First-principles data

## CuCo5Te8 in F-43m
PET-OMat-S (machine-learned potential) results
longitudinal sound speed in the polycrystalline material: 3.831 km/s
transverse wave speed cT in a polycrystalline solid: 1.950 km/s
elastic Debye temperature θD: 233.8 K

## fluorite-type barium dichloride
SevenNet-0 (machine-learned potential) results
longitudinal sound speed in the polycrystalline material: 3.336 km/s
transverse wave speed cT in a polycrystalline solid: 1.580 km/s
elastic Debye temperature θD: 163.6 K

## cubic ordered Sc0.25In0.75N in Pm-3m
DFT-PBE results
longitudinal sound speed in the polycrystalline material: 6.417 km/s
transverse wave speed cT in a polycrystalline solid: 3.693 km/s
elastic Debye temperature θD: 523.1 K

## cubic Ti (titanium) in Fm-3m
DFT-PBEsol results
longitudinal sound speed in the polycrystalline material: 5.849 km/s
transverse wave speed cT in a polycrystalline solid: 2.782 km/s
elastic Debye temperature θD: 364.6 K
measured: Ti (P63/mmc): transverse speed of sound 3.12 km/s, Debye temperature 420 K (compiled low-temperature limit); Ti (hcp, P63/mmc): longitudinal speed of sound 6021 m/s (polycrystal)

## rock-salt indium mononitride in Fm-3m
DFT (LDA) results
longitudinal sound speed in the polycrystalline material: 6.220 km/s
transverse wave speed cT in a polycrystalline solid: 3.576 km/s
elastic Debye temperature θD: 509.5 K
measured: InN (wurtzite, P63mc): Debye temperature 660 K (calorimetric, calorimetry)

## cubic TaNiSi in F-43m
PET-OMat-S (machine-learned potential) results
longitudinal sound speed in the polycrystalline material: 5.371 km/s
transverse wave speed cT in a polycrystalline solid: 2.574 km/s
elastic Debye temperature θD: 348.8 K

## cubic CsHgCl3 in Pm-3m
PET-OMat-S (machine-learned potential) results
longitudinal sound speed in the polycrystalline material: 2.990 km/s
transverse wave speed cT in a polycrystalline solid: 1.520 km/s
elastic Debye temperature θD: 160.7 K

## cubic ReMn2Si in Fm-3m
PET-OMat-S (machine-learned potential) results
longitudinal sound speed in the polycrystalline material: 5.851 km/s
transverse wave speed cT in a polycrystalline solid: 2.755 km/s
elastic Debye temperature θD: 404.2 K

## cubic TiCo2Be in Fm-3m
PET-OMat-S (machine-learned potential) results
longitudinal sound speed in the polycrystalline material: 6.932 km/s
transverse wave speed cT in a polycrystalline solid: 3.906 km/s
elastic Debye temperature θD: 583.9 K

## rock-salt lanthanum mononitride
DFT-PBE results
longitudinal sound speed in the polycrystalline material: 5.573 km/s
transverse wave speed cT in a polycrystalline solid: 3.138 km/s
elastic Debye temperature θD: 391.7 K
measured: Debye temperature 300 K (B1, calorimetric, computed per mole of metal atoms only, low-temperature specific heat)

## Y6AlGaC2 in Fm-3m
PET-MAD-S 1.6 (machine-learned potential) results
longitudinal sound speed in the polycrystalline material: 6.078 km/s
transverse wave speed cT in a polycrystalline solid: 3.722 km/s
elastic Debye temperature θD: 430.0 K

## rhombohedral barium metatitanate in R3m
rigid-ion Morse (force field) results
remark: doubtful
longitudinal sound speed in the polycrystalline material: 6.804 km/s
transverse wave speed cT in a polycrystalline solid: 3.807 km/s
elastic Debye temperature θD: 539.1 K
measured: BaTiO3 (P4mm): longitudinal speed of sound 5.5 km/s, transverse speed of sound 3160 m/s (298 K, poled ceramic, constant D (piezoelectrically stiffened))